Calculated properties

formula  symmetry  measured  theory  B_0 [GPa]
Be2GeSiAs4  I-4  -  r2SCAN  80
La3Pt3Bi4  I-43d  -  r²SCAN+rVV10  84
Ti3Fe2Co  P4/mmm  -  r2SCAN  135
GdRh3  P6_3/mmc  -  r2SCAN  177
Sr4Fe3InO12  Im-3m  -  r²SCAN+U  155
Ta2NbRu  P4/mmm  -  r2SCAN  232
Au7Ga  Fm-3m  -  r2SCAN  146
PdSbSe  P213  -  r2SCAN  91
Ti4In2CN  P-3m1  -  r2SCAN  144
thallium magnesium fluoride (TlMgF3)  Pm-3m  -  r2SCAN  80
NdAuIn  P-62m  -  r2SCAN  86
η′-Cu6Sn5  -  bulk modulus 84.4 GPa (ultrasonic pulse-echo)  r2SCAN  94
SrRhGa2  Cmcm  -  r2SCAN  62
La5CO4  I4/m  -  r2SCAN  124
CuMnNbS4  Imma  -  r2SCAN  81
Ag2Ge3Te4  C2/m  -  r²SCAN+rVV10  36